With r2SCAN, we obtain for chalcopyrite AgTlSe2 [I-42d] (-2.25% biaxial strain in the (100) plane, other dimensions held) an energy relative to the unstrained cell of 9.562 meV/atom and a mean in-plane stress, positive in tension of -2.449 GPa. Calculations on LiLuAg2P2 [P-3m1] with MACE-MPA-0 (machine-learned potential) yield an energy of formation of -0.61 eV per atom. With PBEsol, we obtain for CsZnBiF₆ [P312] ((101̄0)-plane biaxial strain: -0.5%) (remark: without LO-TO splitting) a top optical phonon of 428 cm⁻¹. Calculations on TiRuAl₂ [F4̄3m] (at a pressure of 8 GPa) with r2SCAN yield a volume of 13.7 Å³ per atom. With r2SCAN, we obtain for Rb₂LaAgI₆ [P3̄m1] a lowest optical phonon at the zone centre (negative if imaginary) of -25.27 cm⁻¹, a mean electronic relative permittivity of 3.580, a long-wavelength refractive index (mean over directions) of 1.892 and a birefringence (extraordinary less ordinary index) of 0.045. With r²SCAN+D3(BJ), we obtain for VN₂S₆ [R3] ((0001)-plane biaxial strain: +0.75%) a volume of 17.4 Å³ per atom. Calculations on YAlWS₆ [P312] with PBEsol (remark: without LO-TO splitting) yield a top optical phonon of 409 cm⁻¹. Calculations on CsRb₃Pb₄I₁₂ [Pm] with AM05 yield a computed band gap of 2.40 eV. Calculations on BaAu2O2 [I41/amd] with PET-OMat-S (machine-learned potential) (remark: without LO-TO splitting) yield a top optical phonon of 526 cm⁻¹. Calculations on Na2LiInBr2Cl4 [P1] (+1.6% uniaxial strain along [100], other dimensions held) with r2SCAN (remark: without LO-TO splitting) yield a top optical phonon of 265 cm⁻¹. Calculations on Ti4Ni4In2BiSb [I-4] with HISS yield a hole mass (harmonic mean over directions) of 0.713 m_e, a shear modulus (Hill average) of 72.15 GPa, a Young's modulus (Hill average) of 185.1 GPa, a highest zone-centre vibration of the computed cell of 272.7 cm⁻¹, an energy of mixing from Ti2Ni2InSb and Ti2Ni2InBi in the I-42d structure of 0.803 meV/atom and a Poisson's ratio (Hill average) of 0.282. Calculations on SnGe [P6₃mc] (uniaxially strained by -1% along [0001]) with r2SCAN yield a mean transverse strain of 0.163 %. Calculations on La₂Pd₃Ge [R3̄m] with PET-OMat-S (machine-learned potential) yield a volume of 20.4 Å³ per atom. With PBEsol, we obtain for Ra₂BaSr₃Se₆ [Cm] (remark: doubtful: it relaxed to a cell whose proportions differ from the given one's by over 8%) a volume of 33.4 Å³ per atom. With optB86b-vdW, we obtain for ZrTiCu [P4/mmm] a density of states within about 0.2 eV of the Fermi level of 0.635 states/eV per atom. Calculations on MgLu₃C [Pm3̄m] with vdW-DF-cx yield an energy of formation of -0.25 eV per atom. Calculations on Rb₂MoH₄Br₂ [I4/mmm] with LDA yield an energy of formation of -0.51 eV per atom. With r²SCAN+D3(BJ), we obtain for vanadium disulfide [R3̄m] (remark: without LO-TO splitting) a top optical phonon of 403 cm⁻¹. Experiment gives VS2 (P-3m1) a highest zone-centre phonon of 390 cm⁻¹ (powder, 5 K, far-infrared absorption in a CsI pellet). Calculations on Ta2W2Re [I4mm] with HISS+SOC yield a density of states within about 0.2 eV of the Fermi level of 0.275 states/eV per atom. Calculations on Al₆P₂As₃Sb [P3m1] with r2SCAN yield a volume of 23.1 Å³ per atom. Calculations on SnGe₄C [I4̄m2] with PET-OMAD-S (machine-learned potential) (remark: doubtful: the cell is unstable against strain in DFT) yield a bulk modulus of 79 GPa. With r2SCAN, we obtain for NbPt₂ [Immm] ((001)-plane biaxial strain: -1.6%) (remark: without LO-TO splitting) a top optical phonon of 208 cm⁻¹. With HSE06, we obtain for SrCuGa3 [I4mm] a computed band gap of 0.00 eV. With HSE06, we obtain for CoAg₂Cu [P4/mmm] (remark: without LO-TO splitting) a top optical phonon of 193 cm⁻¹.